## Ga2O (P6_3mc)
r²SCAN results
volume: 16.5 Å3/atom

## Ba3Sc2Cu2O5S2 (I4/mmm)
WC results
volume: 16.3 Å3/atom

## La2CuGaAl6 (P4mm)
r²SCAN results
volume: 20.1 Å3/atom

## Ga2Al3As2Sb3 (R3m), at 1.5 GPa
HSE06 results
volume: 26.0 Å3/atom

## InGaAlN3 (P3m1), (11-20) plane strained biaxially by -2%
PET-OMat-S (machine-learned potential) results
volume: 12.4 Å3/atom

## CdS (R3m)
MACE-MPA-0 (machine-learned potential) results
volume: 26.3 Å3/atom
measured: CdS (F-43m): volume = 24.81 Å³/atom (diffraction)

## Cu3Ge (Pm-3m)
WC results
volume: 12.5 Å3/atom

## CaCd2La (Fm-3m)
GGA-PBEsol results
volume: 27.9 Å3/atom

## ThSi2-type YSi2 (I41/amd), +1.5% uniaxial strain along [100]
PET-OMat-S (machine-learned potential) results
volume: 19.3 Å3/atom
measured: unstrained YSi2 (P6/mmm): volume = 17.71 Å³/atom (diffraction)

## Pt2AuHg3 (P4/mmm), at 3 GPa
CHGNet 0.3.0 (machine-learned potential) results
volume: 18.6 Å3/atom

## AgAlSe2 (P4_2/m)
GGA-PBEsol results
volume: 28.1 Å3/atom
measured: AgAlSe2 (I-42d): volume = 23.83 Å³/atom (diffraction)

## NaCl-type InTe, -3% [111] uniaxial strain
MS2 results
volume: 28.9 Å3/atom
measured: unstrained InTe (Fm-3m): volume = 29.22 Å³/atom (diffraction)

## CaRhN (P4/mmm)
GGA-PBEsol results
volume: 15.7 Å3/atom

## TiTaMnNi (F-43m), (001) plane strained biaxially by +0.5%
r2SCAN+SOC results
volume: 13.7 Å3/atom

## NbWCuAl3 (R3m)
PET-OMAD-S (machine-learned potential) results
volume: 14.3 Å3/atom

## Mg3BN3 (P4/mmm), initial symmetry P4/mmm
r²SCAN results
volume: 10.7 Å3/atom
measured: Mg3BN3 (P63/mmc): volume = 12.46 Å³/atom (diffraction)